TaSiC2 in P3m1; LDA (remark: doubtful: it includes the strain energy of another functional's geometry); energy of formation 0.02 eV/atom
CPbSiSn in P3m1, No. 156; PBE; energy of formation 0.67 eV/atom
O24Ti11V in Pmm2, No. 25; r2SCAN (remark: doubtful: it includes the strain energy of another functional's geometry); energy of formation -3.19 eV/atom
Nb3W3C2N4 in Cm; r2SCAN; energy of formation -0.66 eV/atom
Al2O6PbZr in P4/mmm, No. 123; PBE (remark: doubtful: it includes the strain energy of another functional's geometry); energy of formation -2.51 eV/atom
Cd3GeIn2O8 in Cm, No. 8; PBE (remark: doubtful: it includes the strain energy of another functional's geometry); energy of formation -1.30 eV/atom
L11 CuNi in R-3m, No. 166; PBEsol; energy of formation 0.01 eV/atom
HfSe4Ti in P-4m2, No. 115; rSCAN (remark: doubtful: it includes the strain energy of another functional's geometry); energy of formation -1.03 eV/atom
β-Ge3N4 in P63/m, No. 176; PBEsol (remark: doubtful: it includes the strain energy of another functional's geometry); energy of formation -0.19 eV/atom; vs lab value: Ge3N4 (phase not stated): formation enthalpy -63 kJ/mol
Ta2W in Fmmm, No. 69; MACE-MPA-0 (machine-learned potential); energy of formation -0.05 eV/atom
Mn2PtNi in Cmmm; PBE (remark: doubtful: it includes the strain energy of another functional's geometry); energy of formation -0.17 eV/atom
AgCuTi2 in P4mm, No. 99; MACE-MPA-0 (machine-learned potential); energy of formation -0.07 eV/atom
NbO8Ta2Ti in C2/m, No. 12; PBE; energy of formation -2.68 eV/atom
zinc-blende CdS in F-43m, No. 216; SevenNet-l3i5+D3(BJ) (machine-learned potential); energy of formation -0.68 eV/atom; vs lab value: formation enthalpy -147.6 kJ/mol, or -0.7651 eV/atom (powder, 298 K, oxide melt drop solution calorimetry)
Al2Au2EuK in Cm, No. 8; PBE; energy of formation -0.37 eV/atom
CaSrNb2O6 in P4/mmm; PBEsol; energy of formation -2.92 eV/atom
PbSe4W in P2/m, No. 10; LDA (remark: doubtful: it includes the strain energy of another functional's geometry); energy of formation -0.22 eV/atom
BiInSb2 in P-4m2, No. 115; PBEsol; energy of formation 0.17 eV/atom
Al4Cu in Ccce, No. 68; PET-OMAD-S (machine-learned potential); energy of formation 0.00 eV/atom
AsW in P63mc, No. 186; rev-vdW-DF2; energy of formation 0.52 eV/atom
C3GePb4 in Cm, No. 8; r2SCAN (remark: doubtful: it includes the strain energy of another functional's geometry); energy of formation 0.78 eV/atom
Bi2NbTa in Imm2, No. 44; PET-MAD-S 1.6 (machine-learned potential); energy of formation 0.35 eV/atom
LiInNCl in R3m; PBE+D3(BJ); energy of formation -0.72 eV/atom
Sr3Ga2O5Cl2 in I4/mmm; PBE+D3(BJ); energy of formation -2.49 eV/atom